Simulation summary

| formula | space group | system | method | remark | result | lab value |
|---|---|---|---|---|---|---|
| silicon carbide | Pmm2, no. 25 | +1.2% biaxial strain in the (010) plane | r²SCAN | - | mean density of states in a window of roughly ±0.2 eV centred on E_F 0.139 states/eV per atom; mean in-plane stress (negative in compression) 4.300 GPa | - |
| Pd3Au3Sn2 | R-3m, no. 166 | - | rev-vdW-DF2 | - | mean density of states in a window of roughly ±0.2 eV centred on E_F 0.438 states/eV per atom | - |
| MnMg3SeTe3 | Amm2, no. 38 | at 4 GPa | vdW-DF-cx | - | maximum site-projected spin moment 4.357 μ_B | - |
| BaMnWSnO6 | F-43m, no. 216 | - | CHGNet 0.3.0 (machine-learned potential) | - | V/N 14.0 Å^3/atom | - |
| In4Al2P5Sb | Pm, no. 6 | -1.5% uniaxial strain along [001] | GGA-PBEsol | - | CBM effective mass 0.09 m_0 | - |
| bismuth antimonide | Fm-3m, no. 225 | - | PBE+D3(BJ) | - | formation energy 0.02 eV atom⁻¹ | - |
| Ba2CeZrO6 | P4/mmm, no. 123 | +2.4% uniaxial strain along [110], other dimensions held | SevenNet-0 (machine-learned potential) | - | elastic strain energy 6.462 meV per atom; σ (uniaxial, tension positive) 5.042 GPa | - |
| Cd2Bi2O7 | C2/m, no. 12 | - | GGA-PBE | - | formation energy -0.80 eV atom⁻¹ | - |
| β-mercury sulfide | F-43m, no. 216 | - | PET-OMat-S (machine-learned potential) | - | V/N 27.0 Å^3/atom | volume 25.05 Å³/atom (diffraction) |
| In3NPAs | P3m1, no. 156 | - | GGA-PBEsol | - | mean density of states in a window of roughly ±0.2 eV centred on E_F 0.118 states/eV per atom | - |
| Ga2NSb | P-4m2, no. 115 | - | r²SCAN | - | mean density of states in a window of roughly ±0.2 eV centred on E_F 0.411 states/eV per atom; avg. Fermi velocity v_F 6.893 10⁵ m/s | - |
| In4AlP5 | R3m, no. 160 | +2% uniaxial strain along [0001] | PET-OMat-S+D3(BJ) (machine-learned potential) | - | elastic strain energy 3.462 meV per atom; σ (uniaxial, tension positive) 2.303 GPa | - |
| TlBiTeSe | C2/m, no. 12 | - | MACE-MPA-0 (machine-learned potential) | - | bulk elastic modulus 29 GPa | - |
| ScN | P63mc | on the lattice of InN | r²SCAN | - | Hill shear modulus 55.18 GPa; Young's modulus (Voigt–Reuss–Hill average) 141.0 GPa; c11 193.6 GPa; c12 82.12 GPa; c13 70.64 GPa | - |
| HfZr3S8 | P-4m2, no. 115 | - | SevenNet-0 (machine-learned potential) | - | c44 7.14 GPa | - |
| Mg2ZnSi2 | P2/c, no. 13 | - | PET-OMAD-S (machine-learned potential) | - | Hill shear modulus 18.77 GPa; Young's modulus (Voigt–Reuss–Hill average) 50.88 GPa | - |
| In3PAsSb | Cm | - | r²SCAN | - | shortest P–neighbor distance in the first coordination shell 2.563 Å; d_max from P to its first coordination shell 2.603 Å | - |
| Ga5PAs4 | R3m, no. 160 | -0.5% biaxial strain in the (0001) plane | SevenNet-l3i5 (machine-learned potential) | - | V/N 23.0 Å^3/atom | - |
| Sr4FeNbO8 | Cmmm, no. 65 | - | r²SCAN | - | total magnetic moment per atom 0.00 μ_B/atom | - |
| PZO | Amm2, no. 38 | - | r²SCAN | - | formation energy -2.76 eV atom⁻¹ | - |
| PtCu | C2, no. 5 | - | PET-OMat-S (machine-learned potential) | - | V/N 13.9 Å^3/atom | - |
| PbCdF4 | P4/mmm, no. 123 | - | SevenNet-l3i5 (machine-learned potential) | - | lowest optical-branch frequency at the BZ center (negative for an imaginary mode) 73.69 cm^-1 | - |
| AlZrCN | P4/mmm | +1.5% biaxial strain in the (001) plane | GGA-PBEsol | without LO-TO splitting | highest-frequency Γ mode without LO–TO splitting 623 cm^-1 | - |
| Y3TiO6 | P-62m, no. 189 | +0.75% biaxial strain in the (0001) plane | MACE-MPA-0 (machine-learned potential) | - | V/N 17.8 Å^3/atom | - |